DFT results

| Crystal | Symmetry | Case | Theory | Result | observed |
|---|---|---|---|---|---|
| As2 Ge1 Te4 | R-3m, no. 166 | - | LDA | atomic volume 26.1 Å³/atom | - |
| Pd1 Si2 Ti2 | P4/mbm, no. 127 | neutral Pd antisite on the Ti site (Pd_Ti), 30-atom supercell, elemental reference states | PET-OMat-S (machine-learned potential) | defect formation enthalpy ΔHf 0.97 eV | - |
| BaAuGe | P213 | - | LDA | near-Fermi-level density of states (DOS, window half-width ≈ 0.4 eV) 0.496 states/eV per atom | - |
| Ag2 Al2 La1 | I4/mmm, no. 139 | Pb-on-Ag substitution (Pb_Ag), on 1 of 10 sublattice sites | HSE06 | near-Fermi-level density of states (DOS, window half-width ≈ 0.4 eV) 0.419 states/eV per atom | - |
| Cr1 F6 Li1 Sr1 | P312, no. 149 | neutral Sr self-interstitial (Sr_i), 27-atom supercell | DD-RSH-CAM | computed energy separation between the highest filled and lowest empty states 8.514 eV; cell spin magnetic moment 11 Bohr magnetons; largest local spin magnetic moment μ_spin 3.780 Bohr magnetons | - |
| KSnH | P21/m | - | r2SCAN | minimum nearest-neighbour distance 1.810 Å | - |
| As2 P1 Sb3 Sc6 | C2/m, no. 12 | - | PBEsol | polycrystalline longitudinal sound velocity 5.268 km s⁻¹; S-wave velocity of the polycrystalline material 2.963 km s⁻¹; θD from the mean sound velocity 352.0 K | - |
| NbRuGe | P-6m2 | (11-20) surface, 10.6 Å film | HSE06 | computed band gap 0.00 eV | - |
| SbSe2 | P-3m1 | sheet, 2 layers | LDA | near-Fermi-level density of states (DOS, window half-width ≈ 0.2 eV) 0.551 states/eV per atom | - |
| O2 Sn1 | Fd-3m, no. 227 | - | r2SCAN | atomic volume 14.9 Å³/atom | O2 Sn1 (P42/mnm): volume = 11.92 Å³/atom (diffraction) |
| Ca2 Cu1 Pd2(100) surface | Immm, no. 71 | film thickness 6.4 Å | r2SCAN | electron work function 3.36 eV | - |
| Ca1 O3 Sn1 | R-3, no. 148 | Mn-on-Sn substitution (Mn_Sn), on 1 of 6 sublattice sites | r²SCAN+rVV10 | computed largest Eg near the Fermi energy 2.679 eV; computed energy separation between the highest filled and lowest empty states 2.679 eV | undoped Ca1 O3 Sn1 (R-3): band gap = 4.4 eV (powder, optical absorption) |